[r2SCAN+rVV10] TiO(OH)2 in Ima2: atomic volume = 8.6 A^3/atom
[DFT-HSE06] FeGa4As4Se in Cm: computed electronic band gap = 1.29 eV
[r2SCAN+rVV10] Li2Si5O11 in C2: atomic volume = 13.4 A^3/atom
[r2SCAN+rVV10] Ca3SnS4 in R3m: atomic volume = 23.3 A^3/atom
[DFT-PBE] Mg2BiI in R-3m: magnetic moment = 0.00 Bohr magnetons per atom
[r2SCAN+rVV10] PbGeS3 in Cmc21: mass density = 4.89 g cm⁻³, atomisation energy per atom = 3.78 eV per atom [observed: PbGeS3 (monoclinic, P21/c): density 5.05 g/cm³]
[r2SCAN+rVV10] In3I2Cl in C2/m: mh* along the heaviest direction = 0.81 m0, energy separation to the next band at the valence band maximum = 0.45 eV, smallest vertical gap to the next band up among states near the conduction band edge = 0.32 eV, smallest energy separation to the next band among states near the valence band maximum = 0.41 eV, larger of the average electron and hole effective masses = 0.32 m0
[r2SCAN+rVV10] BaTe2Br in Cmcm: magnetic moment = 0.00 Bohr magnetons per atom
[r2SCAN+rVV10] KAs4O6Cl in P6/mmm: atomic volume = 17.3 A^3/atom [observed: volume 17.68 Å³/atom (diffraction)]
[DFT-PBEsol] Mo2ReAl2Si4 in C222: mass density = 7.42 g cm⁻³, Fermi-level density of states = 0.27 per eV per atom
[the Wannier-Mott model (on r2SCAN's masses and permittivity)] HgI2 in I-42d: a_exc (Wannier-Mott) = 15.8 Å, Eb (Wannier-Mott) = 0.082 eV
[PET-OMAD, harmonic, on a structure that the potential relaxed and DFT didn't] SrPt3As in P4mm: minimum optical mode frequency at Γ from a machine-learning force field (MLFF, imaginary modes negative) = 77 cm-1, highest zone-centre mode wavenumber from an ML force field neglecting LO/TO splitting = 279 cm-1, lowest phonon frequency at cell-doubling wavevectors from a machine-learning potential (negative if imaginary) = 43 cm-1, frequency of the most unstable phonon mode with a machine-learned interatomic potential (negative, or 0 if all modes are stable) = 0 cm-1, maximum phonon frequency (machine-learning potential) = 289 cm-1, average phonon frequency from a machine-learning interatomic potential = 125 cm-1